First-principles data

Measurements on CaSnO3 (orthorhombic perovskite, Pnma) find a band gap of 4.4 eV.
Task: estimate the GW (G0W0@PBE) result for cubic perovskite CaSnO3 (space group Pm-3m).
Answer: calculated energy band gap 3.98 eV

Task: estimate the MACE-MPA-0 (machine-learned potential) result for ZrSi5C5Sn (space group P3m1).
Answer: ΔE_f 0.10 eV atom⁻¹

Task: estimate the DFT-LDA result for NbAlSr2O6 (space group P4/mmm).
Answer: crystallographic density D_x 5.569 g/cm3, mean distance to the closest neighbouring atom 2.059 Å, lattice constant a 3.891 Å, lattice parameter c 7.702 Å and avg. NN distance at the Al site (6 neighbors) 1.934 Å

Task: estimate the PET-MAD-S 1.6 (machine-learned potential) result for Al2Ni (space group Immm) (+3.6% shear strain between [010] and [001]) (remark: doubtful: it relaxed to a cell whose proportions differ from the given one's by over 8%).
Answer: strain-induced change in total energy 4.509 meV per atom and τ 3.056 GPa

Task: estimate the MEAM (force field) result for FeAl3 (space group Pm-3m) (-3.6% biaxial strain in the (110) plane).
Answer: mean atomic volume 14.2 Å3/atom

Q: What does DFT (PBE) give for ordered Ga0.5Al0.5As0.25P0.75 (space group Fmm2)?
A: The mean atomic volume is 21.7 Å3/atom.

Q: What does MACE-MPA-0 (machine-learned potential) give for AlFeBi2O6 (space group P4/mmm)?
A: The mean atomic volume is 11.6 Å3/atom.

Task: estimate the GW (G0W0@PBE) result for LaYO3 (space group P3m1).
Answer: calculated energy band gap 5.91 eV

Q: What does SevenNet-l3i5 (machine-learned potential) give for ordered Ge0.625Sn0.375 (space group Amm2) (at 5 GPa)?
A: The mean atomic volume is 25.8 Å3/atom.

Q: What does r2SCAN meta-GGA give for Fe7CoN2 (space group P4/mmm)?
A: The density of states within about 0.2 eV of the Fermi energy is 0.678 states/eV per atom, the spin polarization P close to the Fermi level is -74.28 % and the maximum site-projected spin moment is 3.082 Bohr magnetons.

Task: estimate the DFT (PBEsol) result for ScAlO3 (space group R32) (R32 order with 88% unlike pairs).
Answer: ΔE_f -3.29 eV atom⁻¹

Q: What does r2SCAN meta-GGA give for ordered TiSi0.5Ge0.5 (space group Pmma) (+2% biaxial strain in the (010) plane)?
A: The lattice constant a is 6.505 Å, the lattice constant b is 3.471 Å, the lattice parameter c is 6.289 Å, the crystallographic density D_x is 4.595 g/cm3, the mean distance to the closest neighbouring atom is 2.611 Å and the minimum first-shell distance around Ge is 2.611 Å.

Measurements on unstrained YSi2 (P6/mmm) find a volume of 17.53 Å³/atom (diffraction).
Task: estimate the DFT-LDA result for YSi2 (space group P6/mmm) (+2% biaxial strain in the (0001) plane).
Answer: mean atomic volume 18.5 Å3/atom

Measurements on BN (P63/mmc) find a volume of 9.04 Å³/atom (diffraction).
Q: What does optB88-vdW give for h-BN (space group P63/mmc)?
A: The mean atomic volume is 9.0 Å3/atom.

Task: estimate the PET-OMat-S+D3(BJ) (machine-learned potential) result for ordered LiTa0.5Nb0.5O3 (space group R3).
Answer: mean atomic volume 10.6 Å3/atom

Q: What does MACE-MPA-0 (machine-learned potential) give for Rh3Si2 (space group P-3m1) (+1% biaxial strain in the (0001) plane) (remark: without LO-TO splitting)?
A: The highest optical phonon frequency at Γ is 323 1/cm.

Q: What does DFT (PBEsol) give for FeCo2Sn3 (space group Cmmm) (-0.5% uniaxial strain along [100])?
A: The total magnetic moment per atom is 0.27 μB/atom.

Q: What does DFT-LDA give for Ir2TiZn (space group Fm-3m) (-2.4% biaxial strain in the (111) plane)?
A: The mean atomic volume is 13.3 Å3/atom.

Q: What does MACE-MPA-0 (machine-learned potential) give for NiCoRuSi6 (space group P3m1)?
A: The bulk elastic modulus is 168 GPa.

Task: estimate the DFT (PBEsol) result for ordered Na0.5Li0.5Se (space group P-6m2).
Answer: maximum phonon frequency at Γ (simulation cell) 260.9 1/cm and total energy with respect to the P63/mmc-ordered phase -3.200 meV per atom

Task: estimate the DFT (PBE) result for Cd2AuAgAs2 (space group R3m).
Answer: mean atomic volume 22.3 Å3/atom

Q: What does GFN1-xTB (tight binding) give for ordered Sn0.8125Si0.1875 (space group P3m1)?
A: The bulk elastic modulus is 63 GPa.

Task: estimate the PET-OMat-S (machine-learned potential) result for LiAgLa (space group P-6m2).
Answer: elastic tensor component C44 14.88 GPa, ν (Hill average) 0.377, longitudinal sound velocity v_l (polycrystalline) 2.964 km s⁻¹, aggregate shear-wave velocity V_S 1.319 km s⁻¹ and θ_D^el 151.9 K

Task: estimate the DFT (PBEsol) result for CaSrAsI (space group Pmm2) (remark: doubtful).
Answer: relative permittivity ε_r (electronic contribution, averaged over directions) 5.044 and isotropically averaged refractive index n(λ → ∞) 2.246